According to DFT (r2SCAN), TiMnSb2 (space group P-3m1) has a calculated VBM–CBM gap of 0.0 eV.

At the r2SCAN+rVV10 level, ThMnSbN (space group P4/nmm) shows a calculated VBM–CBM gap of 0.6 eV.

According to DD-r2SCANH with spin-orbit coupling, tetragonal HfZr2O6 (space group P42/nmc) has a calculated VBM–CBM gap of 6.6 eV.

According to hybrid DFT (HSE06), ReCl5 (space group C2221) has a calculated VBM–CBM gap of 0.7 eV.

At the hybrid DFT (HSE06) level, tetragonal K2Mg2BiSb (space group P4mm) shows a calculated VBM–CBM gap of 1.5 eV.

According to hybrid DFT (HSE06), monoclinic Zr2IBr3 (space group P21/m) has a calculated VBM–CBM gap of 0.8 eV.

At the r2SCAN+U level, orthorhombic Cs2CoO3 (space group Cmce) shows a calculated VBM–CBM gap of 1.8 eV.

At the hybrid DFT (HSE06) level, monoclinic Cs3Rb(O2)2 (space group C2) shows a calculated VBM–CBM gap of 3.3 eV.

At the r2SCAN+rVV10 level, rhombohedral LiCaCo(OH)6 (space group R3) shows a calculated VBM–CBM gap of 2.7 eV.

In the lab, Al2Se3 (α) shows a band gap of 3.1 eV. At the HSEsol level, orthorhombic aluminum selenide (space group Pna21) shows a calculated VBM–CBM gap of 3.2 eV.

At the DFT-PBE level, ScCuSn (space group F-43m) (no spin) shows a calculated VBM–CBM gap of 0.0 eV.

According to DFT-PBE, CsAlSbCl7 (space group Cc) has a calculated VBM–CBM gap of 4.2 eV.

According to DFT (r2SCAN), Na4AgHg2Cd (space group P-4m2) has a calculated VBM–CBM gap of 0.0 eV.

At the hybrid DFT (HSE06) level, rhombohedral LiLuS2 (space group R-3m) shows a calculated VBM–CBM gap of 2.9 eV.

Measurements on LiBO2 (P21/c) find an optical gap of 7.56 eV (vacuum-UV transmission cutoff). According to hybrid DFT (HSE06), α-lithium metaborate has a calculated VBM–CBM gap of 7.1 eV.

At the hybrid DFT (HSE06) level, monoclinic CoSiSe (space group P21/c) shows a calculated VBM–CBM gap of 0.4 eV.

At the DD-r2SCANH with spin-orbit coupling level, tetragonal HfOSe (space group P4/nmm) shows a calculated VBM–CBM gap of 1.6 eV.

According to PBE0, tetragonal Ba2ZnF6 (space group I4/mmm) has a calculated VBM–CBM gap of 8.0 eV.

At the r2SCAN+U level, tetragonal Rb2MnBr4 (space group I4/mmm) shows a calculated VBM–CBM gap of 4.0 eV.

At the r2SCAN+rVV10 level, tetragonal MnNiP (space group P4/nmm) shows a calculated VBM–CBM gap of 0.0 eV.

At the DFT (r2SCAN) level, orthorhombic AlCrVS4 (space group Pmc21) shows a calculated VBM–CBM gap of 0.7 eV.

At the DFT (r2SCAN) level, orthorhombic MgNiSi (space group Cmcm) (no spin) shows a calculated VBM–CBM gap of 0.0 eV.

At the hybrid DFT (HSE06) level, trigonal K2Mg2Si2O7 (space group P-31m) shows a calculated VBM–CBM gap of 7.1 eV.

According to r2SCAN+rVV10, rhombohedral AgTcCl6 (space group R-3) has a calculated VBM–CBM gap of 0.0 eV.